Simulation summary

* ZnFeCsP2 (space group I-4m2): DFT (r2SCAN) cell volume per atom 23.4 Å3/atom
* cubic double perovskite TaCrSr2O6: DFT (r2SCAN) cell volume per atom 12.3 Å3/atom
* Na2NiAs2 (space group Cmcm): hybrid DFT (HSE06) calculated Eg 1.42 eV
* K2Mn2(SeO3)3 (space group R3m): r2SCAN+U maximum atomic magnetic moment μ_max 4.21 μB, magnetisation μ0M 0.00 T, magnetic energy difference ΔE = E_other − EFM (lowest-energy other order) -11 meV per magnetic atom
* Zr2ScCuS6 (space group P-31m): DFT (r2SCAN) magnetic moment 0.00 μB per atom
* ScHfIr8 (space group Amm2): DFT (r2SCAN) density ρ 19.47 g/cm3, energy relative to the most stable decomposition products 35 meV atom⁻¹, atomization energy per atom 7.33 eV/atom, DOS at the Fermi level 0.74 per eV per atom
* BeK4Sb2 (space group R-3m): hybrid DFT (HSE06) calculated minimum vertical gap between the valence and conduction bands 1.69 eV
* SnFeZrMg (space group F-43m): DFT (r2SCAN) maximum atomic magnetic moment μ_max 2.04 μB, magnetisation μ0M 0.00 T, Fermi-level spin polarization magnitude 0.0 %, magnetic energy difference ΔE = E_other − EFM (lowest-energy other order) -102 meV per magnetic atom
* GaCo4Mn2Sb (space group P4/mmm): DFT (r2SCAN) magnetic moment 1.27 μB per atom
* Mn2Sr2O5 (space group Ama2): r2SCAN+U cell volume per atom 13.3 Å3/atom [observed: Mn2Sr2O5 (Pbam): volume = 12.58 Å³/atom (diffraction)]
* cesium pentafluoroaluminate (Cs2AlF5) (space group P-6m2): DFT (r2SCAN) calculated Eg 5.76 eV
* RuCo2Mn3As3 (space group Amm2): DFT (r2SCAN) cell volume per atom 13.7 Å3/atom
* BaAg3P2O8 (space group P-1): DFT (r2SCAN) density ρ 5.64 g/cm3, energy relative to the most stable decomposition products 32 meV atom⁻¹, atomization energy per atom 4.73 eV/atom
* β-potassium ditelluride: r2SCAN+rVV10 magnetic moment 0.00 μB per atom
* CuLi4SeO6 (space group C2/m): DFT (r2SCAN) calculated Eg 1.77 eV
* alpha-magnesium hydride (space group P42/mnm): DD-r2SCANH energy by which the lowest direct gap exceeds the band gap with the DD-r2SCANH functional 0.97 eV
* Rb2LiCuO2 (space group I4/mmm): hybrid DFT (HSE06) calculated minimum vertical gap between the valence and conduction bands 2.95 eV
* MoCrCl6 (space group Cm): DFT (r2SCAN) magnetic moment 0.38 μB per atom
* NaSrTiRuO6 (space group C2/m): r2SCAN+rVV10 density ρ 5.15 g/cm3, energy relative to the most stable decomposition products 5 meV atom⁻¹, atomization energy per atom 5.65 eV/atom
* Rb3ScNb2O8 (space group P-3m1): r2SCAN+rVV10 rigidity modulus 30 GPa, Young modulus 76 GPa
* Cu3SbSe3 (space group R-3): DFT (r2SCAN) cell volume per atom 21.4 Å3/atom [observed: Cu3SbSe3 (Pnma): volume = 20.70 Å³/atom (diffraction)]
* Cu2LiSi (space group Fm-3m): DFT (r2SCAN) magnetic moment 0.00 μB per atom
* Ta4SbAs3 (space group Pmm2): DFT (r2SCAN) bulk modulus 175 GPa
* AuCa2Sb (space group Cmcm): r2SCAN+rVV10 formation energy per atom -0.87 eV/atom
* CaCrB2O5 (space group P-1): r2SCAN+U+rVV10 cell volume per atom 11.3 Å3/atom
* Ru2NdP2 (space group I4/mmm): DFT (r2SCAN) (remark: 4f moments left out) magnetic moment 0.00 μB per atom
* Fe2NaCsO4 (space group Pma2): DFT-PBE formation energy per atom -1.48 eV/atom
* BeSi2N2Br4 (space group P21): DFT (r2SCAN) density ρ 3.53 g/cm3, atomization energy per atom 4.23 eV/atom
* Mn2SnF12 (space group R-3): r2SCAN+U calculated minimum vertical gap between the valence and conduction bands 2.99 eV
* rock-salt LiCl (space group Fm-3m): DFT-PBE bulk modulus 32 GPa [observed: bulk modulus = 35.4 GPa (4.2 K)]
* Cs6HgBiF2 (space group Fm-3m): DFT (r2SCAN) bulk modulus 14 GPa
* Mg2P2O7·2H2O (space group Imm2): hybrid DFT (HSE06) calculated minimum vertical gap between the valence and conduction bands 7.56 eV